monoclinic Ba5SrTe6 in C2/m by r²SCAN and r²SCAN+rVV10 → ε(0) 11.1
γ-MoC in P-6m2 by r²SCAN → ωp 4.2 eV, rms Fermi velocity √⟨v_F²⟩ 0.60 ×10⁶ m/s, spin-summed Fermi-level DOS 0.19 per eV per atom, λ 0.18, transport electron-phonon coupling constant 0.19, phonon energy ħω where cumulative λtr(ω) reaches λtr/2 62 meV; vs measured: MoC (phase not stated): electron–phonon coupling constant = 0.67
cubic BaSnO3 in Pm-3m by r²SCAN → maximum phonon frequency 754 cm-1, maximum longitudinal phonon frequency at the Gamma point 710 cm-1, arithmetic mean of the phonon frequencies 291 cm-1, Debye temperature from the mean lattice vibrational frequency 559 K, max. phononic bandgap width 66 cm-1, E_ZPE 54.2 meV atom⁻¹; vs measured: Debye temperature = 522 K (polycrystal, 95% dense, from elastic constants, ultrasonic pulse-echo sound speeds)
hexagonal LuAl3C3 in P63/mmc by HSE06 + spin-orbit coupling → carrier concentration n = p in the undoped material at 600 K 4.6e+16 per cm³, carrier concentration n = p in the undoped material at 900 K 8.7e+17 per cm³
triclinic FrCmCl4 in P-1, at 300 K by r²SCAN+rVV10 → percentage ratio of third-order to harmonic forces under classical thermal sampling 24, percent 4-phonon contribution to τ⁻¹ of heat-carrying phonons 14, percentage of κ_lat carried by phonon coherences 19
monoclinic Cu2HgGeTe3S in Cm, valence-band holes by r²SCAN + spin-orbit coupling (remark: The undoped crystal's own electrons and holes change the coefficient by 10 μV/K or more up to 10²⁰ per cm³ at 300 K, up to 10²⁰ at 600 K and up to 10²⁰ at 900 K, and the second set's often at heavier doping and lower temperature too. Those values, of which some even have their sign reversed, hang on the overlap, and on giving electrons and holes the same relaxation time. r2SCAN can close a real gap. HSE06 gives these bands a gap of 0.27 eV) → maximum power factor per unit relaxation time (PF/τ) for Seebeck magnitudes ≥ 100 μV/K at 600 K 19 ×10¹⁰ W/(m K² s)
orthorhombic CaTiO3 in Cmcm by r²SCAN (remark: has imaginary modes) → optical dielectric constant 5.64, RI 2.38, Δn 0.011, reflectivity below the band gap 0.166, electronic polarizability 8.11 Å³ per formula unit, max. polar LO freq. 795 cm-1; vs measured: CaTiO3 (Pnma): electronic permittivity = 5.7 (single crystal, infrared reflectivity fit), refractive index = 2.35 (average over directions); CaTiO3 (perovskite, orthorhombic, Pnma): size of the birefringence = 0.002 (single crystal, at 589 nm)
BaCaFe4O8 in P-31m by PBEsol+U → optical dielectric constant 4.90, ionic dielectric constant 14.0, RI 2.21, Δn 0.166, reflectivity below the band gap 0.143, electronic polarizability 26.0 Å³ per formula unit